DFT results

## PbTiO2S (space group P4/mmm), at 2.5 GPa
PBEsol results
length of lattice vector a: 3.909 angstrom
c: 4.846 angstrom
ρ: 7.155 g/cm³
average nearest-neighbor distance: 2.210 angstrom
minimum first-shell distance around S: 2.423 angstrom
d_max from S to its first coordination shell: 2.423 angstrom

## LaLuTa₂O₈ (space group C2)
PBEsol results
minimum first-shell distance around O: 1.865 angstrom
d_max from O to its first coordination shell: 1.961 angstrom

## ZrSnSe₄ (space group C2/m), uniaxial strain ∥ [001]: -1%
LDA results
elastic strain energy: 0.431 meV per atom
σ_uniaxial (tensile > 0): -0.686 GPa

## RbMg₂AsSe (space group I4̄m2)
PBEsol results
average volume per atom: 31.8 Å^3/atom

## Cs3NbO8 (space group I-42m)
PBEsol results
bulk modulus B0: 30 GPa

## hcp Ag (space group P6₃/mmc)
PBE results
electronic DOS in a window of about ±0.2 eV centered on the Fermi energy: 0.293 states/eV per atom
average Fermi velocity: 13.16 10⁵ m/s

## PbZrO₃ (space group I4/m), at the lattice parameters of PbTiO₃
PBEsol+U results
directionally averaged hole effective mass (harmonic mean): 1.184 m0

## Pt₂PdNiGe₄ (space group Pm), pressurized to 6 GPa
PBE results
d_max from Ge to its first coordination shell: 2.876 angstrom
volume change: -3.915 %

## CdSnCu₂O₄ (space group C2)
HSE06 results
net magnetic moment μ: 0.12 μB per atom

## Ag₃BO₃ (space group R3̄c), (0001) in-plane biaxial strain of -0.75%
PBE results
average volume per atom: 14.4 Å^3/atom
experimental value: unstrained Ag3BO3 (R-3c): volume = 13.59 Å³/atom (diffraction)

## NdFe₄Sn₂ (space group I4/mcm)
PBE results
average volume per atom: 17.8 Å^3/atom

## HgZnS2 (space group Cm)
PBEsol results
average volume per atom: 22.2 Å^3/atom